Lattice constant c: calculated and measured

Tl3AsS3 (R3m)
- calculated, DFT-PBEsol: 6.975 Å
- expt.: 6.989 Å (single crystal, single-crystal diffraction)

ScI3 (R-3)
- calculated, r2SCAN+D3(BJ): 20.51 Å
- calculated, HSE06+D3: 21.18 Å
- expt.: 20.36 Å (BiI3 type)
- expt.: 20.401 Å (BiI3 type)

DyNi9In2 (P4/mbm)
- calculated, DFT-PBE: 4.831 Å
- expt.: 4.815 Å (YNi9In2 type)

SrCo2P2 (I4/mmm)
- calculated, DFT-PBEsol: 11.44 Å
- expt.: 11.612 Å (uncollapsed tetragonal ThCr2Si2-type, 300 K, single crystal XRD)
- expt.: 11.61 Å (diffraction)